crystal, space group, system, theory, remark, net magnetic moment μ [μB per atom], measured
Pt₇Ni₄, "P1̄, no. 2", -1% biaxial strain in the (010) plane, DFT-r2SCAN, -, 0.54, -
MnAlSn, "P4/nmm, no. 129", -, DFT-PBEsol, -, 0.65, -
Ca2ScMoO6, C2/m, -, MS-PBEl, doubtful, 0.10, -
Ta₃Co₇NiAl, "P3m1, no. 156", -, DFT-PBEsol, -, 0.18, -
anti-ThCr2Si2-type Dy₂BiO₂, -, -, EV93, -, 1.96, -
Cs2MnF5, P4/mmm, +1% biaxial strain in the (001) plane, DFT-PBEsol, not the ground state, 0.50, -
NiCo₂HfO₆, "R3, no. 146", +1.6% biaxial strain in the (0001) plane, DFT-r2SCAN, -, 0.20, -
Fe3Zn, Fm-3m, -, v2-sregTM, -, 1.80, -
La₂Ni₄CoSi₃, "P4̄m2, no. 115", -, DFT-PBEsol, -, 0.21, -
IrCo₅Ag₂, "Amm2, no. 38", +0.5% uniaxial strain along [001], DFT-PBEsol, -, 1.22, -
Fe₃In, "P6₃/mmc, no. 194", spins parallel, rMS-RPBEl, -, 1.86, -
LiLa₂RuO₆, "P2₁/c, no. 14", -, optB88-vdW, -, 0.30, -
Fe3Ge, Fm-3m, +1.5% uniaxial strain along [111], DFT-PBEsol, -, 1.29, unstrained Fe3Ge (Fm-3m): saturation moment per atom = 1.323 μB (saturation magnetisation)
FePt₂Zn, "P4/mmm, no. 123", -1.2% biaxial strain in the (001) plane, DFT-r2SCAN, -, 0.92, -
Ca₂AlCrF₁₀, "P1̄, no. 2", at 3 GPa, AM05, -, 0.21, -
Co₃Pt₅, "P4/mmm, no. 123", -, BEEF-vdW, -, 0.97, -